Calculated properties

formula, system, theory, result, measured
WZ GaAs, -, GGA-PBEsol, a 4.011 Å; c lattice constant 6.607 Å; theoretical density 5.219 g cm⁻³; mean nearest-neighbor separation 2.461 Å; mean nearest-neighbour (NN) distance of gallium for a coordination number of 4 2.463 Å, "a = 3.989, c = 6.564 Å (powder); GaAs (F-43m): density 5.3165 g/cm³ (300 K)"
Bi1 Sb1 Se1 Te2, "two-dimensional crystal, bilayer, 180° twist, Te on top of Sb", PBE+D3(BJ), a 4.219 Å; mean nearest-neighbor separation 3.011 Å; thickness excluding van der Waals radii 17.23 Å; center-to-center interlayer distance 10.05 Å, -